Simulation summary

| formula | space group | case | theory | remark | result | measured |
|---|---|---|---|---|---|---|
| Sn5SiGe6 | P3m1 | - | PBEsol | - | density of states N(E) averaged over approximately E<sub>F</sub> ± 0.4 eV 0.093 states/eV per atom | - |
| hematophanite-type Fe<sub>3</sub>Pb<sub>4</sub>O<sub>8</sub>Br | - | at 3 GPa | AM05 | - | density of states N(E) averaged over approximately E<sub>F</sub> ± 0.4 eV 0.430 states/eV per atom; spin polarization ratio near the Fermi energy -50.41 %; largest local spin magnetic moment μ<sub>spin</sub> 3.598 Bohr magnetons | Fe3Pb4O8Br (P4/mmm) at ambient pressure: ordered moment = 4.01 μB (for Fe, 10 K, neutron powder diffraction) |
| monoclinic HgCuAgGeTe<sub>4</sub> | C2, no. 5 | C2 order | LDA | - | density of states N(E) averaged over approximately E<sub>F</sub> ± 0.4 eV 0.389 states/eV per atom | - |
| orthorhombic YAlCo | Pnma, no. 62 | - | vdW-DF-C09 | - | density of states N(E) averaged over approximately E<sub>F</sub> ± 0.4 eV 0.745 states/eV per atom | - |
| Ge8Bi2AsP3 | Pm | - | r2SCAN | - | density of states N(E) averaged over approximately E<sub>F</sub> ± 0.4 eV 0.333 states/eV per atom | - |
| orthorhombic AuAgNi<sub>2</sub>W<sub>2</sub> | Imma, no. 74 | on the lattice of W2Pt2AgAu | PBEsol | - | density of states N(E) averaged over approximately E<sub>F</sub> ± 0.4 eV 0.549 states/eV per atom | - |
| hexagonal niobium(IV) selenide (NbSe<sub>2</sub>) | P6<sub>3</sub>/mmc, no. 194 | - | LAK | - | density of states N(E) averaged over approximately E<sub>F</sub> ± 0.4 eV 0.593 states/eV per atom | - |
| orthorhombic ordered MgHf<sub>0.5</sub>Zr<sub>0.5</sub>RhGa | Fmm2, no. 42 | - | r2SCAN+rVV10 | - | density of states N(E) averaged over approximately E<sub>F</sub> ± 0.4 eV 0.443 states/eV per atom | - |
| AgAu8In3 | R3m | - | BLYP | - | density of states N(E) averaged over approximately E<sub>F</sub> ± 0.4 eV 0.406 states/eV per atom | - |
| orthorhombic elemental tin (Sn) | Cmcm, no. 63 | -3% biaxial strain in the (001) plane | r2SCAN+D3(BJ) | - | density of states N(E) averaged over approximately E<sub>F</sub> ± 0.4 eV 0.060 states/eV per atom; strain energy per atom 19.98 meV/atom; average in-plane stress (σ<sub>xx</sub> + σ<sub>yy</sub>)/2 (tensile > 0) -2.899 GPa | - |
| tetragonal Zr<sub>6</sub>Hf<sub>2</sub>ON | P4/mmm, no. 123 | P4/mmm order with 67% unlike pairs | rMS-RPBEl | - | density of states N(E) averaged over approximately E<sub>F</sub> ± 0.4 eV 0.795 states/eV per atom | - |
| orthorhombic AlPdLu | Pnma, no. 62 | - | HSE06 | - | density of states N(E) averaged over approximately E<sub>F</sub> ± 0.4 eV 0.346 states/eV per atom | - |
| hexagonal ZnAl$_{2}$B$_{6}$ | P6/mmm | P6/mmm order with 50% unlike pairs | PBEsol | - | density of states N(E) averaged over approximately E<sub>F</sub> ± 0.4 eV 0.113 states/eV per atom | - |
| MnFe5Ni2 | P42/mmc | - | WC | - | density of states N(E) averaged over approximately E<sub>F</sub> ± 0.4 eV 1.153 states/eV per atom; spin polarization ratio near the Fermi energy -38.33 %; largest local spin magnetic moment μ<sub>spin</sub> 2.720 Bohr magnetons | - |
| orthorhombic Ga<sub>6</sub>Ni<sub>5</sub>Mn | Immm, no. 71 | -2% biaxial strain in the (001) plane | HSE06 | not the ground state; doubtful: it relaxed to a cell whose proportions differ from the given one's by over 8% | density of states N(E) averaged over approximately E<sub>F</sub> ± 0.4 eV 0.268 states/eV per atom; spin polarization ratio near the Fermi energy -10.61 %; largest local spin magnetic moment μ<sub>spin</sub> 4.031 Bohr magnetons; strain energy per atom 6.980 meV/atom; average in-plane stress (σ<sub>xx</sub> + σ<sub>yy</sub>)/2 (tensile > 0) -4.612 GPa | - |
| rhombohedral AlGa<sub>6</sub>N<sub>6</sub>As | R3m, no. 160 | at 2 GPa | optB88-vdW | - | density of states N(E) averaged over approximately E<sub>F</sub> ± 0.4 eV 0.132 states/eV per atom | - |